Computed values

According to SevenNet-l3i5 (machine-learned potential), Cu1 Eu1 F1 S1 [P4/nmm] has a mean atomic volume of 17 Å3/atom. In the lab, Cu1 Eu1 F1 S1 (P4/nmm) shows a volume of 16.85 Å³/atom (diffraction).
At the PET-OMAD-S (machine-learned potential) level, In5P2As3 [Cm] (at 3 GPa) shows a mean atomic volume of 26 Å3/atom.
At the MACE-MPA-0+D3(BJ) (machine-learned potential) level, ScBi3Se4Te2 [Cm] shows a mean atomic volume of 29 Å3/atom.
At the PBEsol level, As1 Cs1 K2 O4 [I-42m] (at 2.5 gigapascals) shows a mean atomic volume of 19 Å3/atom.
At the r²SCAN level, Cs2 S4 Sn2 Sr1 [C2/m] shows a mean atomic volume of 33 Å3/atom.
According to PBEsol+D3, Cs1 F6 K1 Pb1 [P3m1] ((0001) plane strained biaxially by -3%) has a mean atomic volume of 17 Å3/atom.
At the PET-OMAD-S (machine-learned potential) level, tetragonal yttrium orthoniobate [I41/a] ((001) plane strained biaxially by +1.6%) shows a mean atomic volume of 12 Å3/atom. Experiment gives unstrained YNbO4 (C2/c) a volume of 12.22 Å³/atom (diffraction).
At the HSE06+D3(BJ) level, Bi1 In1 S6 Sb2 [Cm] (at 2 gigapascals) shows a mean atomic volume of 22 Å3/atom.
At the PBEsol level, Cu5 Sb1 Sn1 [P4/mmm] shows a mean atomic volume of 15 Å3/atom.
According to vdW-DF3-opt2, TiNi2As2 [P-3m1] has a mean atomic volume of 15 Å3/atom.
According to vdW-DF, KHF2 [R-3m] has a mean atomic volume of 18 Å3/atom. In the lab, KHF2 (I4/mcm) shows a volume of 13.68 Å³/atom (diffraction).
According to HSE06, Cs2 Pb1 S3 Se1 Th1 [Pm] has a mean atomic volume of 33 Å3/atom.
According to HSE06, Ag3 C3 N3 S1 Te2 [Cm] has a mean atomic volume of 28 Å3/atom.
According to SevenNet-l3i5 (machine-learned potential), In2Ga2PSb3 [Cm] (at 3 GPa) has a mean atomic volume of 29 Å3/atom.
At the r2SCAN+rVV10 level, Al1 Ir1 Mn1 Pt1 [F-43m] shows a mean atomic volume of 14 Å3/atom.
At the r2SCAN+D3(BJ) level, Sc4BSe3 [Cmmm] shows a mean atomic volume of 19 Å3/atom.